Simulation summary

compound  space group  system  method  remark  highest optical phonon frequency at Γ [1/cm]  measured
Al4 Sc1 Ta1  F-43m  -  PBEsol  without LO-TO splitting  531  -
Li2O  Fm-3m  +1.5% uniaxial strain along [001]  BLYP  without LO-TO splitting  513  unstrained Li2O (antifluorite, Fm-3m): highest zone-centre phonon = 520 cm⁻¹ (powder, Raman spectroscopy)
Pb3Sn2Se2Te3  Imm2  -  PET-MAD-S 1.6 (machine-learned potential)  without LO-TO splitting  130  -
Ag2 Au1 In1  P4/mmm  -  r²SCAN  without LO-TO splitting  144  -
Ge1 Pt1 V1  P21/m  +1.5% biaxial strain in the (100) plane  r²SCAN  without LO-TO splitting  300  -
Hg3 Se2 Te1  P3m1  on the lattice of Cd3Se2Te  PET-OMAD-S (machine-learned potential)  without LO-TO splitting  178  -
Al1 O6 Sb2 Sc1  R3m  -  PBEsol  without LO-TO splitting  745  -
In1 Te1 Zn5  P4/mmm  -  MACE-MPA-0 (machine-learned potential)  without LO-TO splitting  126  -
F2 I1 K1  P63/mmc  -1.5% biaxial strain in the (10-10) plane  PET-MAD-S 1.6 (machine-learned potential)  without LO-TO splitting  489  -
NbIrSn  F-43m  -  PBEsol  without LO-TO splitting  197  -
Ag2 Cl6 Na1 Sc1  R-3  +2% uniaxial strain along [1-100], other dimensions held  PBEsol  without LO-TO splitting  276  -
ilmenite-type NaMnCl3  -  +3% biaxial strain in the (11-20) plane  HSE06  without LO-TO splitting  232  -
Cd1 Cu2 S2 Se2 Si1  Fmm2  at 0.5 GPa  SevenNet-l3i5 (machine-learned potential)  without LO-TO splitting  446  -
PtNi7  Fm-3m  -  PET-OMat-S (machine-learned potential)  without LO-TO splitting  296  -
WSi2C3  P3m1  -  PBEsol  without LO-TO splitting  794  -
Hf1 Pt1 Si1  F-43m  at 7.5 GPa  r²SCAN  without LO-TO splitting  282  -
C1 Ge8 Si3  P3m1  -  r²SCAN  without LO-TO splitting  630  -
Ga1 Mg1 Pd2  P4/mmm  -  SOGGA  without LO-TO splitting  302  -
Sn4PbSeTe4  R3m  -  SevenNet-0 (machine-learned potential)  without LO-TO splitting  148  -
Ba2 Rh1  Fm-3m  on the lattice of Sr2Rh  HSE06  without LO-TO splitting  89  -
Ag2 Cs1 F6 Rh1  R-3  -  LDA  without LO-TO splitting  535  -
Mg1 P2 Rb4  R-3m  -  PBEsol  without LO-TO splitting  461  -
ordered In0.25Ga0.25Al0.5Sb0.5As0.5  Cm  +3.6% uniaxial strain along [010]  r²SCAN  without LO-TO splitting  335  -
Rh8PdPt  P4/m  -  r²SCAN  without LO-TO splitting  231  -
Hf1 K2 Pb1 Te4  P2/m  -  r²SCAN  without LO-TO splitting  149  -
NbGa3  I4/mmm  +1.6% uniaxial strain along [001]  PET-OMat-S (machine-learned potential)  without LO-TO splitting  236  -
As2 F2 O6 Zr1  P-3m1  at 8 GPa  PET-OMAD-S+D3(BJ) (machine-learned potential)  without LO-TO splitting  1032  -
Nb1 Pd1  Pmma  -  SevenNet-0 (machine-learned potential)  without LO-TO splitting  175  -
Ca1 Mg2 N1 P1  P4/mmm  -  PET-OMAD-S (machine-learned potential)  without LO-TO splitting  563  -
Au1 F4 Rh1  Cmmm  -  SevenNet-l3i5+D3(BJ) (machine-learned potential)  doubtful: it relaxed to a cell whose proportions differ from the given one's by over 8%; without LO-TO splitting  474  -
Co1 Ni3 Ta2  R-3m  -  r²SCAN  without LO-TO splitting  405  -
C1 N3 Ti1 W3  P-6m2  -  PBEsol  without LO-TO splitting  689  -